First-principles data

r²SCAN run on La4Sc4Ge4CN (space group Cmmm) finished: computed band gap = 0.0 eV
HSE12 run on Ba2PtNiS6 (space group Fm-3m) finished: computed band gap = 0.0 eV
HSE run on CuSiF6 (space group P-1) finished: volume = 12 Å³ per atom
SevenNet-0 (machine-learned potential) run on SrAg2SnS3Se (space group P21) finished: formation energy = -0.7 eV per atom
rMS-RPBEl run on Cr2FeGaN (space group P4/mmm), biaxial ε_∥ = -1.2%, (001) plane (remark: doubtful) finished: energy relative to the unstrained cell = 4.260 meV/atom, mean in-plane stress, positive in tension = -5.392 GPa
HSE12s run on NiCu15 (space group P-6m2) finished: density of states within about 0.4 eV of the Fermi level = 0.264 states/eV per atom
r2SCAN+SOC run on TaMo2B2 (space group P4/mbm), +1.6% biaxial strain in the (001) plane finished: computed band gap = 0.0 eV
MS2 run on Cr2Cu3Ge (space group P63/mmc) (remark: not the ground state) finished: density of states within about 0.4 eV of the Fermi level = 0.603 states/eV per atom, spin polarisation near the Fermi level = 29.19 %, largest spin moment on one atom = 3.631 μB
HSE run on Mn2GeBr6 (space group P-31m), P-31m site ordering, fraction of unlike pairs = 67% finished: net magnetic moment = 1.1 μB per atom
HSE run on CaPb2Te3 (space group Immm), in the unit cell of CaSn2Te3 finished: computed band gap = 1.6 eV
HSE run on TaPt6Ge (space group P4/mmm) finished: formation energy = -0.6 eV per atom
GGA-PBEsol run on NaMnO2 (space group P2/c), uniaxial [001] strain of -1.5% finished: largest spin moment on one atom = 3.425 μB, energy relative to the unstrained cell = 0.899 meV/atom, uniaxial stress, positive in tension = -1.678 GPa [experimental value: unstrained NaMnO2 (C2/m): ordered moment 2.92 μB (for Mn, neutron powder diffraction)]
r2SCAN+rVV10 run on WSe2 (space group Pa-3), at a pressure of 8 GPa finished: volume = 19 Å³ per atom [experimental value: WSe2 (P63/mmc) at ambient pressure: volume 20.15 Å³/atom (diffraction)]
HSE run on Sc2Zr3N4 (space group P-3m1) finished: computed band gap = 0.0 eV
GGA-PBEsol run on Mn5Tl2Al (space group I4/mmm) (remark: not the ground state) finished: lowest optical phonon at the zone centre (negative if imaginary) = 62.97 cm⁻¹
r2SCAN+rVV10 run on ZnSn3O4 (space group P4mm) finished: formation energy = -1.4 eV per atom